Calculated properties

Within DFT (r2SCAN), Al2Ca2Cd15O32Si6 (P-1) is found to have a formation energy of -2.16 eV/atom.

AgLu12O28Ta3 (P2) was studied in r2SCANh, where its computed band gap with spin-orbit coupling equals 1.32 eV, its density equals 9.58 g/cm³ and its energy above competing phases equals 52 meV/atom.

Within r2SCAN+rVV10, AcBrF5IPb2 (C2) is found to have a formation energy of -2.88 eV/atom.

Within hybrid DFT (HSE06), AsSSc (Pnma) is found to have a computed least direct gap of 0.74 eV and a computed band gap with spin-orbit coupling of 0.46 eV.

Ba4CsKO5 (P2/m) was studied in hybrid DFT (HSE06), where its computed band gap equals 2.16 eV.

CaSi7N10 (Pc) was studied in DFT (r2SCAN), where its formation energy equals -1.28 eV/atom.

Within DFT (r2SCAN), Ca4Cu3Ga (Pm) is found to have a shear modulus of 18 GPa and a Young's modulus of 46 GPa.

pyrochlore Lu2Ge2O7 (Fd-3m) was studied in DFT (r2SCAN), where its volume equals 10.7 Å³/atom. Measurements on Lu2Ge2O7 (P41212) find a volume of 12.57 Å³/atom (diffraction).

YZrFe6B4 (Pmmm) was studied in DFT (r2SCAN), where its largest atomic moment equals 1.99 μB, its magnetisation equals 0.81 T, its size of the spin polarisation at Fermi level equals 45 % and its lead of parallel spins over the best other order equals 6 meV per magnetic atom.

Within r2SCAN+rVV10, Ta17S2 (I4/mmm) is found to have a formation energy of -0.23 eV/atom.

Within DD-r2SCANH with spin-orbit coupling, InCrNbO7 (Pca21) is found to have a computed band gap of 3.88 eV.

Within DFT (r2SCAN), B-type O3Sm2 is found to have a volume of 14.9 Å³/atom. As measured, it has a volume of 14.97 Å³/atom (diffraction).

O8Sn2Ti3 (Pbam) was studied in DFT (r2SCAN), where its shear modulus equals 17 GPa and its Young's modulus equals 44 GPa.

Within r2SCAN+rVV10, the F8S (012) surface (P-1) is found to have a surface energy of 0.09 J/m2.

the O7PdPr4 (20-1) surface (C2/m) was studied in r2SCAN+rVV10 (remark: the crystal distorts in a learned potential; 4f levels left out), where its semilocal electron affinity equals 3.92 eV and its semilocal ionisation energy equals 4.72 eV.

AgCl6Cs2Nd (Fm-3m) was studied in r2SCAN+rVV10, where its density equals 3.85 g/cm³ and its energy above competing phases equals 14 meV/atom.